DFT (PBEsol) gives the (010) surface of FeNiB2 (space group Amm2) (7.1 Å film) a mean nearest-neighbour distance of 1.925 Å, a height difference between the highest and lowest nuclei in the film of 5.679 Å and a shortest interatomic distance of 1.751 Å.
HSE06 hybrid DFT predicts that a neutral W vacancy (VW) in a sheet of tungsten selenide (WSe2) (supercell size: 36 atoms) (remark: doubtful: a hybrid seldom loses a moment, so this one has probably kept a false state from its start) has a computed maximum gap around the Fermi energy of 0.719 eV, a computed E_gap (HOMO-LUMO) of 0.473 eV, a total spin magnetic moment of the cell of 0.000 Bohr magnetons and a largest local spin magnetic moment μ_spin of 0.000 Bohr magnetons.
EAM (force field) predicts that MgPb (space group Pmma) (remark: doubtful: it relaxed to a cell whose proportions differ from the given one's by over 8%) has a volume per atom of 25.7 Å³ per atom.
optB86b-vdW predicts that tin silicide (SnSi) (space group I-4m2, tetragonal) has a computed bandgap energy of 0.00 eV.
DFT (PBE) predicts that BaSrZrRuO6 (space group F-43m, cubic) (remark: doubtful: it includes the strain energy of another functional's geometry) has an E_form of -2.53 eV atom⁻¹.
PBE+D3 gives the (11-20) face of magnesium zinc oxide (MgZnO2) (space group P3m1, trigonal) (thickness t = 9.9 Å) a computed bandgap energy of 2.13 eV. In experiments on Mg0.5Zn0.5O (alloy), the band gap is 4.5 eV (film, metastable solid solution).
DFT-LDA gives a (11-20)-oriented Al2AsP surface (space group P3m1, trigonal) (thickness t = 7.8 Å) a surface energy γ of 0.88 J m-2.
r2SCAN meta-GGA gives Sn substituting for In in InBSb2 (space group P-4m2) (1 in 8) a substitution energy E_sub of 0.84 eV.
MACE-MPA-0 (machine-learned potential) predicts that wurtzite ZnO (space group P6_3mc, hexagonal) has a volume per atom of 12.4 Å³ per atom. In experiments on it, the volume is 11.80 Å³/atom (diffraction).
DFT-LDA gives the (110) face of blue gold (AuIn2) (thickness t = 11.6 Å) (remark: doubtful: it includes the strain energy of another functional's geometry) a surface energy γ of 0.94 J m-2.
DFT (PBEsol) gives GaAlIn2O6 (space group Pm) a volume per atom of 11.4 Å³ per atom.
DFT (PBE) gives tungsten molybdenum silicide (WMoSi4) (space group Cmmm, orthorhombic) a min. optical phonon freq. at Γ (imag. as negative) of 173.2 1/cm.
HSE06@PBE predicts that the (110) surface of zinc-blende CdTe (space group F-43m) (6.9 Å film) has a conduction band minimum below the vacuum level of 3.40 eV. As measured, CdTe (F-43m) has an electron affinity of 4.28 eV (p-type).
DFT (PBEsol) gives Br substituting for Se (BrSe) in Cd2SSe (space group P-4m2, tetragonal) (substitution level 1/8) a computed maximum gap around the Fermi energy of 0.567 eV and a computed E_gap (HOMO-LUMO) of 0.000 eV.
DFT (PBE) predicts that the (100) face of cesium sulfide (Cs2S3) (space group Cmc2_1, orthorhombic) (thickness t = 15.7 Å) has a mean nearest-neighbour distance of 2.632 Å, a height difference between the highest and lowest nuclei in the film of 14.82 Å and a shortest interatomic distance of 2.078 Å.
r2SCAN meta-GGA predicts that Al substituting for Ge (AlGe) in Th2SiGeO8 (space group I-4m2, tetragonal) (substitution level 1/4) has a substitution energy E_sub of -1.06 eV.